formula  symmetry  functional  cell volume per atom [A^3/atom]  lab value
NiAs-type PtBi  P63/mmc  r2SCAN  23.0  volume 22.13 Å³/atom (diffraction)